Formula & Symmetry & Case & experiment & Theory & Remark & Result \\
\hline
Ba₂ZrGeO₆ & Fm3̄m & - & - & PBE0-1/3 & - & calculated Eg^dir 7.220 eV \\
B3 zinc oxide & - & +1.2% axial strain in the [001] direction & unstrained ZnO (zinc blende, F-43m): band gap = 3.27 eV & DFT-HSE06 & - & calculated Eg^dir 2.359 eV; elastic strain energy 0.351 meV per atom; uniaxial tensile stress (negative in compression) 0.806 GPa \\
KSrBiI₆ & P312 & using the KCaBiI₆ cell parameters & - & DFT-HSE06 & - & calculated Eg^dir 3.706 eV \\
Mg3ZnO4 & Pm-3m & -4.5% uniaxial strain along [111], other dimensions held & - & DFT (LDA) & - & calculated Eg^dir 3.595 eV \\
Ga₂AlP₃ & C222 & - & - & PBEsol+D3 & - & calculated Eg^dir 1.554 eV \\
InAlN₂ & P3m1 & +1.6% axial strain in the [11̄00] direction & Al0.5In0.5N (alloy, wurtzite, P63mc): optical gap = 2.56 eV (film, sputtered on sapphire, degenerate n-type 10^20-10^21 cm-3, Burstein-Moss shifted) & LAK & - & calculated Eg^dir 1.666 eV \\
MgZn3Se2Te2 & Pm & - & - & DD-r²SCANH & - & calculated Eg^dir 2.246 eV \\
YAgTe₂ & C2/m & - & - & DFT-PBEsol & doubtful: it relaxed to a cell whose proportions differ from the given one's by over 8% & calculated Eg^dir 0.869 eV \\
Sc₂CS & R3m & (0001) biaxial strain, ε∥ = +2%, ε⊥ = 0 & - & DFT-HSE06 & - & calculated Eg^dir 1.499 eV \\
SrCaNBr & R-3m & - & - & DD-r²SCANH & - & calculated Eg^dir 4.021 eV \\
Ga₈NP₇ & P4̄m2 & using the Al₈NP₇ cell parameters & - & r²SCAN+D4 & - & calculated Eg^dir 0.983 eV \\
KTaO3 & Pm-3m & -0.75% biaxial strain in the (110) plane & unstrained KTaO3 (Pm-3m): smallest direct gap = 4.15 eV (295 K, spectroscopic ellipsometry) & rVV10 & - & calculated Eg^dir 2.794 eV \\
Ga2PbBr6 & R3 & - & - & HSE06+D3 & - & calculated Eg^dir 3.426 eV \\
scheelite-type scandium vanadate & - & (001)-plane biaxial strain: -1.5% & unstrained ScVO4 (I41/amd): optical gap = 3.49 eV (77 K, lowest band of the luminescence excitation spectrum) & r²SCAN+D3(BJ) & - & calculated Eg^dir 2.813 eV \\
β-beryllium oxide & - & (110)-plane biaxial strain: +4.5% & unstrained BeO (P63mc): band gap = 10.6 eV & optPBE-vdW & - & calculated Eg^dir 6.394 eV \\
KLiMg₃O₄ & Cm & - & - & DFT (LDA) & - & calculated Eg^dir 3.398 eV \\
Mg2Cd3Se3Te2 & R3m & - & - & B1WC & - & calculated Eg^dir 1.208 eV \\
GeSiO₄ & Cmmm & (001) biaxial strain, ε∥ = -3%, ε⊥ = 0 & - & DFT-HSE06 & - & calculated Eg^dir 6.144 eV \\
Sr2ScO3Cl & P4/nmm & -1.5% uniaxial strain along [110] & - & DFT (LDA) & - & calculated Eg^dir 3.931 eV \\
PdHgF₆ & R3̄ & - & - & B3LYP+SOC & - & calculated Eg^dir 3.845 eV \\
BaAg₂Se₂ & I4/mmm & using the BaAg₂S₂ cell parameters & - & DFT (LDA) & - & calculated Eg^dir 0.587 eV \\
K₂GaF₅ & P4/mmm & - & - & r²SCANh & - & calculated Eg^dir 7.849 eV \\
silicon tetrafluoride & I4̄3m & - & - & DFT (LDA) & - & calculated Eg^dir 8.347 eV \\
rubidium aluminate & I4̄2d & - & - & M06-SX & - & calculated Eg^dir 6.018 eV; hole eff. mass (directional harmonic avg.) 1.691 m_0 \\
Sr₂Lu₂Cu₂Se₃S₃ & Cm & -1.5% axial strain in the [010] direction & - & DFT-r2SCAN & - & calculated Eg^dir 1.507 eV \\
Al₃BN₄ & P4̄3m & pressurized to 6 GPa & - & RS-DDH & - & calculated Eg^dir 5.187 eV \\
Cd₃ZnSe₂Te₂ & R3m & - & - & PBEsol0 & - & calculated Eg^dir 1.681 eV \\
calcium orthostannate & Pbam & - & band gap = 5.05 eV & AM05 & - & calculated Eg^dir 2.991 eV \\
SrIn₂S₂Se₂ & Cccm & - & - & DFT-HSE06 & - & calculated Eg^dir 2.952 eV \\
InAlSb₂ & P4̄m2 & (001)-plane biaxial strain: +2% & - & DFT-r2SCAN & - & calculated Eg^dir 0.849 eV \\
hexagonal gallium(II) sulfide & - & - & smallest direct gap = 2.79 eV (powder, diffuse reflectance) & GW (G₀W₀@HSE06) & - & calculated Eg^dir 3.435 eV \\
Bi3SbS4Br4 & P1 & +1.2% biaxial strain in the (100) plane & - & B1WC & - & calculated Eg^dir 2.505 eV \\